Calculations on Bi2O2(C4O4) in C2/m, monoclinic with HSE06 yield a calculated energy gap of 2.89 eV.
Calculations on spinel ZnSc2S4 with r²SCAN+rVV10 yield a calculated energy gap of 0.89 eV. In experiments on it, the band gap is 2.07 eV (powder, diffuse reflectance).
With r2SCAN, we obtain for Ti5FeSb2 in I4/mcm, tetragonal a calculated energy gap of 0.00 eV.
With DD-r²SCANH with spin-orbit coupling, we obtain for CsRbSnS3 in C2/m, monoclinic a calculated energy gap of 4.63 eV.
Calculations on chalcopyrite ZnSiAs2 in I-42d with DD-r²SCANH with spin-orbit coupling yield a calculated energy gap of 1.77 eV. When ZnSiAs2 (I-42d) is measured, the band gap is 1.75 eV.
With HSE06, we obtain for orthorhombic HoCrO3 (remark: 4f levels left out) a calculated energy gap of 4.43 eV. When it is measured, the band gap is 3.26 eV (orthorhombic GdFeO3-type perovskite, powder, 300 K, UV-Vis-NIR absorption).
With HSE06, we obtain for Hg2ZnSe3 in Imm2, orthorhombic a calculated energy gap of 0.51 eV.
With r2SCAN, we obtain for TiNb4C4 in C2/m, monoclinic a calculated energy gap of 0.00 eV.
Calculations on Li2ZrTeO6 in R3 with HSE06 yield a calculated energy gap of 4.99 eV. Experiment gives it a band gap of 4.08 eV.
With HSE06, we obtain for Bi3SbTe6 in R3m, rhombohedral a calculated energy gap of 0.74 eV.
With r2SCAN, we obtain for Li5Ga6 in Cmmm, orthorhombic a calculated energy gap of 0.00 eV.
With HSE06, we obtain for Ga2SnI6 in R3, rhombohedral a calculated energy gap of 2.68 eV.
With r2SCAN, we obtain for SrIrSi3 in I4mm, tetragonal a calculated energy gap of 0.00 eV.
With r²SCANh, we obtain for Ti3GeO8 in P2/m a calculated energy gap of 2.92 eV.
Calculations on CuGaTeS in Cc, monoclinic with HSEsol yield a calculated energy gap of 1.71 eV.
Calculations on NaLiGa2Si4O12 in C2, monoclinic with HSE06 yield a calculated energy gap of 6.47 eV.
With HSE06, we obtain for HoOF in R-3m, rhombohedral (remark: 4f levels left out) a calculated energy gap of 6.77 eV.
With DD-r²SCANH with spin-orbit coupling, we obtain for InNb3O9 in P2_1, monoclinic a calculated energy gap of 4.76 eV.
With HSE06, we obtain for cubic Sc2O3 in Ia-3, cubic a calculated energy gap of 5.72 eV. Measurements on it find a band gap of 6.0 eV (cubic).
With r²SCAN+U, we obtain for Na2LiTiF6 in P21/c a calculated energy gap of 2.04 eV.
Calculations on CdSiAsP in Cc, monoclinic with HSE06 with spin-orbit coupling yield a calculated energy gap of 1.77 eV.
With HSE06+D3, we obtain for Bi4In2Se9 in P-3c1 a calculated energy gap of 0.72 eV.
Calculations on wurtzite-stannite Cu2HgSiS4 with HSE06 yield a calculated energy gap of 1.69 eV.
With an optimally tuned hybrid with spin-orbit coupling, we obtain for tetragonal ZrOS a calculated energy gap of 1.66 eV.